Calculated properties

We ran r²SCAN on ScMg2 (space group Cmcm, No. 63) and found that its average volume per atom is 22.9 Å³ per atom.

As measured, unstrained TaAl3 (I4/mmm) has a volume of 15.75 Å³/atom (293 K, diffraction). We ran GGA-PBEsol on D022 TaAl3 ((001) plane strained biaxially by +2%) and found that its average volume per atom is 16.1 Å³ per atom.

When V2MnIr2Ru (space group I4mm, No. 107) is calculated with GGA-PBEsol, the average volume per atom is 13.5 Å³ per atom.

We ran LDA on Al5InAs6 (space group P-31m) (-2% uniaxial strain along [1-100]) and found that its average volume per atom is 18.5 Å³ per atom.